With r2SCAN meta-GGA, we obtain for CsRh₄GeSiAs (Pmmm) a net spin moment of 0.0 Bohr magnetons per atom.

Calculations on Bi₆CdO₄(PO₄)₄ (P1̄) with r2SCAN meta-GGA yield a formation energy from the elements of -1.9 eV/atom.

With r2SCAN meta-GGA, we obtain for Ba₄Ti₂Nb₁₀O₁₇F₂ (I4/mmm) a net spin moment of 0.0 Bohr magnetons per atom.

Calculations on triclinic copper tungstate (P1̄) (start: r²SCAN) with G₀W₀@r²SCAN yield a G0W0 quasiparticle band gap (r2SCAN starting point) of 2.28 eV, a smallest same-spin direct gap from G0W0 on top of r²SCAN of 2.33 eV, a spin splitting of the conduction band edge (r2SCAN+G0W0) of 0.00 eV and a valence band edge spin splitting (G0W0 on r2SCAN) of 0.00 eV. In experiments on it, the band gap is 2.3 eV (triclinic, wolframite-related, 300 K, optical absorption).

Calculations on MoB2S4 (P-6) with an optimally tuned hybrid (PBE-based, with a spin-orbit correction) yield a calculated smallest vertical gap minus fundamental gap at the optimally tuned hybrid level of 0.10 eV.

With r²SCAN+rVV10, we obtain for Cs₂Sc₁₁In₆ (R3̄m) a calculated bandgap energy of 0.0 eV.

Calculations on the (0 1 0) face of Ca₄Bi₆O₁₃ (Amm2) with r2SCAN meta-GGA yield an ionization energy of 4.9 eV.

With HSE06 hybrid DFT, we obtain for Ca₃Ga₂V₃O₁₂ (Ia3̄d) a calculated bandgap energy of 2.8 eV.

With r²SCAN+rVV10, we obtain for PbVO₃(OH) (P1̄) an energy relative to competing phases of 28 meV/atom.

Calculations on SrCoGa6 (P4/mmm) with r2SCAN meta-GGA yield a formation energy from the elements of -0.3 eV/atom.

With r2SCAN meta-GGA, we obtain for Li2Zn6Al15TaO32 (R-3m) a ρ of 4.64 g cm⁻³, an energy relative to competing phases of 71 meV/atom and an E_coh of 5.82 eV/atom.

Calculations on the (11-20) surface of Mn2Fe7Si3 (P-3m1) with RPBE (remark: on (11−20), next to Fe, Mn and Si) yield a RPBE energy of N₂ fragments coadsorbed on neighboring sites of -0.60 eV.